1. intermetallic CaInSn (P2$_1$/c): r²SCAN reflectance at 450 nm 63 %, reflectance at 550 nm 62 %, reflectance at 633 nm 59 %, reflectance at 650 nm 58 %
2. CoRh2IrO8 (P2/m): r2SCAN+U free-carrier plasma energy without interband screening 2.22 eV, smallest principal Drude plasma energy ħω_p 1.76 eV, energy of the lowest-lying plasmon 9.96 eV, α$_s$ (opaque sample) 63 %, visible light transmittance of a 10 nm film 54 %, hyperbolic window width 0.00 eV
3. C$_{26}$H$_{30}$N$_8$O$_6$S$_2$ (P-1): r2SCAN+rVV10 N 2p PDOS per atom integrated over occupied states 3.9, occupied N 2p band center relative to the valence band maximum -5.47 eV, S 3p PDOS per atom integrated over occupied states 1.4, occupied S 3p band center relative to the valence band maximum -7.11 eV
4. Sr2Pt4AgSb3 (P-4m2): r²SCAN NN Pt–Sb separation 2.58 angstrom, NN Pt–Ag separation 2.69 angstrom, NN Sr–Ag separation 3.50 angstrom
5. intermetallic Mg$_4$FeRh$_5$ (P4/mmm): r²SCAN logarithmic volume derivative of the magnetic moment 0.33, bulk modulus of elasticity 140 GPa
6. CrZr3S8 (R-3m): r2SCAN+rVV10 average volume of chromium atoms by Bader partitioning 9.7 Å³, average volume of zirconium atoms by Bader partitioning 12.2 Å³, average volume of sulfur atoms by Bader partitioning 27.2 Å³
7. La2Ni9Al16 (Immm): r²SCAN interband imaginary permittivity ε″ at 0.5 eV 68, interband imaginary permittivity ε″ at 0.75 eV 48, interband imaginary permittivity ε″ at 1 eV 32, interband imaginary permittivity ε″ at 1.25 eV 24, interband imaginary permittivity ε″ at 1.5 eV 21, interband imaginary permittivity ε″ at 2 eV 18
8. magnesium antimonide (P-3m1): r2SCAN+rVV10 avg. Bader charge (Mg) 1.57 e, avg. Bader charge (Sb) -2.36 e
9. FeNi2Ir (I-4m2): r²SCAN magnitude of the Fe spin magnetic moment with spin-orbit coupling 3.11 μB
10. Ag$_3$CuS$_2$ (silver copper sulfide) (I4$_1$/a): r²SCAN cell volume per atom 19.2 Å³/atom [measured: Ag3CuS2 (I41/amd): volume 18.41 Å³/atom (diffraction)]
11. CaRhSb2 (P4/nmm): r²SCAN hyperbolic window width 0.41 eV, average interband ε₂ between 800 and 2500 nm 27
12. CoIrAsO$_6$ (P-31c): r2SCAN+U As 4p PDOS per atom integrated over occupied states 1.1, occupied As 4p band center relative to the Fermi level -7.00 eV, O 2p PDOS per atom integrated over occupied states 4.9, occupied O 2p band center relative to the Fermi level -4.42 eV